Crystal  Symmetry  System  Theory  Remark  Result  experiment
ZrSnS2Se2  P3m1  Cl substituting for S (next to 3 Zr), 25% Cl  rev-vdW-DF2  -  calculated energy gap between occupied and unoccupied states 0.000 eV  -
Sr3Sn5  Cmcm  -  r²SCAN+SOC  -  DOS near E_F (about ±0.4 eV) 0.384 states/eV per atom  -
Rh6NbHf  No. 187  gold incorporated on the rhodium sublattice (site 2 of 2), 1 of 18 replaced  HISS  -  DOS near E_F (about ±0.4 eV) 0.561 states/eV per atom  -
As2Se3  -  silicon incorporated on the arsenic sublattice (6-fold site) in a sheet, 12.5% Si-doped  GGA-PBEsol  -  work function Φ 4.32 eV  -
AgSbF4  No. 123  -  WC  -  Voigt–Reuss–Hill shear modulus 24.61 GPa; Young's modulus (Voigt–Reuss–Hill average) 67.27 GPa; c11 132.6 GPa; c12 70.22 GPa; c13 60.25 GPa; c33 115.1 GPa  -
Ag2CsCl3  No. 63  -  r2SCAN meta-GGA  -  volume per atom 30.8 Å3/atom  -
Zn3Cu2PdScHf2  No. 38  -  SevenNet-0 (machine-learned potential)  -  bulk modulus B_0 117 GPa  -
Ni5Fe4  -  (100) slab, around 11 Å thick, {110} surface in the parent cubic setting, substitutional Mn on the outermost Fe sites  HISS  -  net magnetization 1.88 Bohr magnetons per atom  -
Al3PdCaSr2Ge2  No. 38  -  r2SCAN meta-GGA  -  ρ 4.555 g/cm^3; mean nearest-neighbor separation 2.842 Å; lattice parameter along the a axis 4.516 Å; lattice constant b 12.40 Å; c 7.134 Å; average distance between Ca and its 15 nearest neighbours 3.355 Å  -
VTeSe4  -  antimony incorporated on the selenium sublattice (site 2 of 2) in a sheet, 1 of 24 replaced  GGA-PBEsol  -  relative variation of the area per atom -0.055 %  -
ZrTiGe2O8  Cm  neutral O vacancy (site 1 of 8), 36-atom cell  HSE06 hybrid DFT  -  calculated maximum gap around the Fermi energy 2.910 eV; calculated energy gap between occupied and unoccupied states 2.910 eV  -
TiLa3Sb5  No. 193  -  r2SCAN meta-GGA  -  lattice parameter along the a axis 9.604 Å; c 6.333 Å  a = 9.532 Å (295 K, powder X-ray diffraction)
RhNbO4  P2/c  (001) surface, 5.1 Å film  GGA-PBEsol  doubtful: this method may have relaxed the cell to another structure than the given one  electron affinity 5.11 eV  -
Bi5SbSe2Te7  No. 8  2D sheet, layer count 1  PET-OMat-S+D3(BJ) (machine-learned potential)  -  ΔH_f -0.18 eV atom⁻¹  -
ZnPdCoSc  No. 216  neutral scandium vacancy, 32-site supercell  HSE06 hybrid DFT  -  DOS near E_F (about ±0.4 eV) 0.270 states/eV per atom  -
Al2WNb3C2  No. 156  neutral tungsten self-interstitial, 32-atom supercell, referenced to the pure elements  MACE-MPA-0 (machine-learned potential)  -  formation energy E_f 2.68 eV  -